Calculated properties

Co4MoHf5 in P4/mmm, No. 123 / DFT (LDA) / total magnetic moment per atom: 0.11 μB/atom
AuCuPt2Mn4 in C222, No. 21 / DFT-HSE06 / total magnetic moment per atom: 0.02 μB/atom
AuPd4Fe in Pmmm, No. 47, uudd state / DFT-HSE06 / total magnetic moment per atom: 0.00 μB/atom
GaMnNbC in P-6m2, No. 187, at the lattice parameters of VMnGaC / DFT-PBEsol / total magnetic moment per atom: 0.22 μB/atom
CoHgC4N4Se4 in I-4, No. 82, -1.6% biaxial strain parallel to (001) / DFT-HSE06 / total magnetic moment per atom: 0.21 μB/atom
TiAl2MnO6 in R3, No. 146, +1% equibiaxial strain in (0001), other strain components zero / DFT-r2SCAN (remark: not the ground state) / total magnetic moment per atom: 0.50 μB/atom
FePd6Sb in P4/mmm / LDA (VWN) / total magnetic moment per atom: 0.56 μB/atom
NiCo4 in Immm, No. 71, +0.8% biaxial strain parallel to (100) / DFT-r2SCAN / total magnetic moment per atom: 1.61 μB/atom
NiCs2F5 in P4/mmm, No. 123 / DFT-PBEsol / total magnetic moment per atom: 0.00 μB/atom
MnCo4Al2In in Pmmm / DFT-PBEsol / total magnetic moment per atom: 0.57 μB/atom
Ta2FeKO6 in Fm-3m, No. 225 / DFT-PBEsol (remark: not the ground state) / total magnetic moment per atom: 0.34 μB/atom
Fe3Mn2Ni in C2/m, at 9 GPa / vdW-DF-C09 / total magnetic moment per atom: 0.08 μB/atom
Ir3SmB in Pm-3m, No. 221 / DFT-PBEsol / total magnetic moment per atom: 1.01 μB/atom
Ag5Co6Ir in Cmmm, No. 65 / DFT-HSE06 / total magnetic moment per atom: 1.11 μB/atom
FeRu2Nb in P4/mmm, No. 123 / rVV10 / total magnetic moment per atom: 1.05 μB/atom
NiCo5Al2 in I4/mmm, No. 139 / DFT (LDA) / total magnetic moment per atom: 0.73 μB/atom
copper iron sulfide (CuFeS2) in P-4m2, No. 115, at the lattice parameters of CuAlS2 / DFT (LDA) / total magnetic moment per atom: 0.44 μB/atom
hexagonal iron germanide in P6/mmm, No. 191, uniaxially strained by +3% along [0001] / DFT (LDA) / total magnetic moment per atom: 0.68 μB/atom [experiment: FeGe (P213): net moment = 0.5 μB/atom (on a bulk sample)]
barium hexafluoroiridate(IV) (BaIrF6) in R-3m, No. 166 / AM05 / total magnetic moment per atom: 0.12 μB/atom
CrCoPr2O6 in R-3, No. 148 / DFT-HSE06 / total magnetic moment per atom: 0.70 μB/atom
Ca2ScFe3O8 in Cm, on the lattice of Ca2ScIn3O8 / DFT-PBEsol / total magnetic moment per atom: 0.95 μB/atom
LuCoGaO4 in Cm, at 6 GPa / DFT-r2SCAN / total magnetic moment per atom: 0.00 μB/atom
MoCu3RuNi3 in Amm2 / DFT-HSE06 / total magnetic moment per atom: 0.42 μB/atom
CrRbS2O8 in P-3, No. 147, at the lattice parameters of KCrS2O8 / DD-r2SCANH / total magnetic moment per atom: 0.25 μB/atom [experiment: unstrained CrRbS2O8 (P-3): saturation moment per atom = 0.25 μB (powder, 1.8 K, magnetisation against field)]
CaCr2S4 in P2/m, spins parallel / DFT-r2SCAN / total magnetic moment per atom: 0.86 μB/atom
IrMg2O4 in P2/m, No. 10 / DFT-HSE06 / total magnetic moment per atom: 0.14 μB/atom
Ni4PtCo3 in P4/mmm, No. 123 / OFR2 / total magnetic moment per atom: 1.02 μB/atom
Ni2Co3Ru2 in R3m, No. 160 / DFT-r2SCAN (remark: not the ground state) / total magnetic moment per atom: 1.15 μB/atom
Gd2CN2O2 in P-3m1, No. 164, +1.6% biaxial strain parallel to (0001) / DFT-r2SCAN / total magnetic moment per atom: 2.00 μB/atom
AlAgCo2 in P4/mmm, No. 123 / rev-vdW-DF2 / total magnetic moment per atom: 0.50 μB/atom
NiEuSi3 in I4mm, No. 107 / DFT-r2SCAN / total magnetic moment per atom: 1.33 μB/atom
CoTaHfSi2 in I-4m2, No. 119 / MN12-SX / total magnetic moment per atom: 0.47 μB/atom